## HgPt(CN)2 [Pmn2_1, No. 31]
r2SCAN+rVV10 results
volume: 16 Å³/atom

## LuNiGe2 [Immm]
GGA-PBE results
volume: 17 Å³/atom
measured: volume 16.95 Å³/atom (293 K, diffraction)

## NbFeSi [Pnma]
GGA-PBEsol results
volume: 13 Å³/atom

## Tl2AgAlF6 [Fm-3m, No. 225]
r²SCAN results
volume: 15 Å³/atom

## LaRh2Zn2 [P4/nmm]
r²SCAN results
volume: 19 Å³/atom

## CsRh4P12 [Im-3, No. 204]
GGA-PBE results
volume: 16 Å³/atom

## LiVTc2O6 [Pnnm, No. 58]
r2SCAN+U results
volume: 10 Å³/atom

## Nb5Si2B [Fmmm, No. 69]
GGA-PBE results
volume: 15 Å³/atom